PBEsol predicts that the rutile stannic oxide(001) surface in P42/mnm (8.0 Å film) has an ionization energy of 6.46 eV. As measured, SnO2 (P42/mnm) has an ionisation energy of 7.9 eV.
PBEsol+D3(BJ) predicts that the cesium hexaiodostannate double perovskite(111) surface (20.0 Å film) (remark: doubtful: it includes the strain energy of another functional's geometry) has a surface energy per unit area of 0.20 J/m².
HSEsol predicts that a neutral V_S center (site 2 of 4) in ordered Mo0.25W0.75S2 in Imm2 (24-atom cell) (remark: doubtful: the step to a band edge, which was taken from another method's bands, may not hold here) has a calculated largest energy gap near the Fermi level of 0.918 eV and a calculated gap between the highest occupied and lowest unoccupied levels of 0.918 eV. When Mo0.25W0.75S2 (alloy, P63/mmc) is measured, the band gap is 2.27 eV (1 layer, 300 K, scanning tunnelling spectroscopy).
PBE+D3 predicts that the antimony(III) phosphate(010) surface in P21/m (18.2 Å film) (remark: doubtful: it includes the strain energy of another functional's geometry) has a surface energy per unit area of 0.40 J/m².
PBE predicts that a neutral C_N center in Zr4C3N in Pm-3m (32-atom cell) has an average outward displacement of the defect's nearest neighbors of -0.005 Å and a maximum host-atom displacement of 0.009 Å.
HSE06 predicts that a 2D slab of ordered GaSe0.5S0.5 (remark: doubtful) has an electron affinity χ of 3.51 eV.
PBEsol gives a Bi_Ge center in ordered Ge0.125Si0.875 in Pm (1 in 4) (remark: doubtful: it includes the strain energy of another functional's geometry) a substitution energy of 1.51 eV.
PBE predicts that a Fe_Pt center in Mg3Pt2Al in Fd-3m (1 in 8) (remark: doubtful: it includes the strain energy of another functional's geometry) has a substitution energy of 2.41 eV.
r2SCAN predicts that InAuSn8 in C222 (remark: doubtful: it includes the strain energy of another functional's geometry) has a formation energy from the elements of 0.10 eV per atom.
PBE predicts that the ordered AlP0.5As0.5(11-20) surface in P3m1 (6.0 Å film) has a surface energy per unit area of 0.75 J/m².
PBEsol predicts that a sheet of Y3BiO4Cl4 (remark: doubtful) has an electron affinity χ of 2.77 eV.
PBE predicts that the 3C-silicon carbide(110) surface in F-43m (6.2 Å film, hydrogen-capped) has an ionization energy of 5.16 eV.
PBEsol predicts that the SnMgO2(010) surface in P21/m (5.3 Å film) has a surface energy per unit area of 0.87 J/m².
PBE predicts that the TiTaNbC3(010) surface in Imm2 (8.8 Å film) has an electron work function of 3.64 eV.
PET-OMat-S (machine-learned potential) gives tantalum tetratelluride in P4/mcc a formation energy from the elements of -0.27 eV per atom.
r2SCAN predicts that hcp Au in P63/mmc (remark: doubtful) has a D(E) averaged from about 0.2 eV below to about 0.2 eV above EF of 0.290 states/eV per atom.